According to HSE06 hybrid DFT, In5NP3As in No. 44 (ε = -3% along [100], all other strain components zero) has a computed band gap of 0.5 eV. According to DFT (PBEsol), Rb2SrIn in No. 123 has a bulk modulus of 7 GPa. At the SevenNet-l3i5+D3(BJ) (machine-learned potential) level, AgBiOSe in No. 129 ((110) biaxial strain, ε = +1.5%) shows a lowest optical phonon at the zone centre (negative if imaginary) of 25.75 cm⁻¹. According to HSE06 hybrid DFT, Ta3Ga4 in No. 71 has a computed band gap of 0.0 eV. At the HSE06 hybrid DFT level, BeCdHg3Te5 in P1 shows a volume of 32 Å³/atom. According to HSE06 hybrid DFT, SrMgNI in No. 186 has a computed smallest direct gap of 2.606 eV. As measured, unstrained TiSe2 (P-3m1) has a volume of 21.80 Å³/atom (diffraction). At the rVV10 level, 1T-TiSe2 in No. 164 (uniaxial strain ∥ [1-100]: +2.4%) shows a volume of 23 Å³/atom. According to DFT (PBEsol), trirutile-type MgBi2O6 (uniaxial strain ∥ [001]: +3%) has a lowest optical phonon at the zone centre (negative if imaginary) of 66.03 cm⁻¹. At the DFT (PBEsol) level, BaMgF2 in No. 166 shows a bulk modulus of 44 GPa. At the r2SCAN meta-GGA level, Zr2CO in No. 123 shows a volume of 12 Å³/atom. According to DFT (PBEsol), TaMoIr2 in No. 65 has a density of states within about 0.2 eV of the Fermi level of 0.745 states/eV per atom, a mean Fermi velocity of 5.309 10⁵ m/s, a shear modulus (Hill average) of 157.5 GPa, a Young's modulus (Hill average) of 406.0 GPa, a Poisson's ratio (Hill average) of 0.289 and a longitudinal speed of sound in a polycrystal of 5.399 km/s. According to DFT-LDA, In2SnS5 in P1 has a hole mass (harmonic mean over directions) of 0.515 m_e. At the DFT-LDA level, ordered GaTe0.75Se0.25 in No. 156 shows an elastic constant C44 of 10.23 GPa and a Poisson's ratio (Hill average) of 0.247. At the r2SCAN meta-GGA level, B2NP in P-4m2 (+2% biaxial strain in the (001) plane) shows a lattice constant a of 2.960 Å, a lattice constant c of 4.101 Å, a density of 3.078 g/cm³, a mean distance to the nearest neighbour of 1.759 Å, a shortest distance from N to its first shell of neighbours of 1.712 Å and a longest distance from N to its first shell of neighbours of 1.712 Å. According to DFT-LDA, Hf2AlSi2 in No. 71 ((010)-plane biaxial strain: +1.6%, cell clamped out of plane) has a density of states within about 0.2 eV of the Fermi level of 0.428 states/eV per atom. At the DFT (PBEsol) level, Ti2VCN2 in No. 44 (remark: without LO-TO splitting) shows a highest zone-center phonon of 689 cm-1. At the DFT (PBEsol) level, Ca2LaTaO6 in R-3 (-0.8% biaxial strain in the (0001) plane) shows a volume of 14 Å³/atom. At the HISS+SOC level, ordered LaSe1.5S0.5 in No. 44 shows a computed band gap of 2.2 eV. According to optB88-vdW, Sr2Pd2Ag in Immm has a density of states within about 0.2 eV of the Fermi level of 0.332 states/eV per atom. According to BEEF-vdW, La2PdCu in No. 225 has a lowest optical phonon at the zone centre (negative if imaginary) of 59.08 cm⁻¹. At the r2SCAN meta-GGA level, BeAg2I4 in No. 121 shows an electron effective mass of 0.26 m_e. At the DFT-LDA level, InSb2GaAlAs5 in No. 8 (remark: doubtful: the cell and its end members may not have kept one structure) shows an energy of mixing from In3GaAlAs5 and Sb3GaAlAs5 in the Cm structure of 105.8 meV/atom. According to optB88-vdW, GaAl2N3 in No. 44 has a volume of 11 Å³/atom. At the PET-OMAD-S (machine-learned potential) level, ZrCu2Ge in No. 225 shows a lowest optical phonon at the zone centre (negative if imaginary) of 132.0 cm⁻¹. At the RPA@r²SCAN level, Al2B2AsP3 in Pm shows a formation energy of -0.4 eV/atom. According to HSE06 hybrid DFT, K3Ag2AuCl6 in No. 12 has a lowest optical phonon at the zone centre (negative if imaginary) of 24.25 cm⁻¹. At the r2SCAN meta-GGA level, NaLa2AgTe4 in No. 10 (remark: doubtful) shows a hole mass (harmonic mean over directions) of 0.562 m_e. According to HSEsol, Ta2Pb in I4/mmm has a computed band gap of 0.0 eV. According to HSE06 hybrid DFT, Li7P in No. 225 has a density of states within about 0.2 eV of the Fermi level of 0.332 states/eV per atom. When MgGeO3 (R-3) is measured, the bulk modulus is 180 GPa (single crystal, high-pressure single-crystal X-ray diffraction). At the DFT (PBEsol) level, MgGeO3 in No. 12 shows a bulk modulus of 125 GPa. According to MACE-MPA-0 (machine-learned potential), V2NbFe in P4/mmm has a volume of 14 Å³/atom. As measured, CsAgAlF6 (Pnma) has a volume of 15.37 Å³/atom (diffraction). According to SevenNet-0 (machine-learned potential), CsAgAlF6 in No. 5 (remark: doubtful) has a volume of 19 Å³/atom.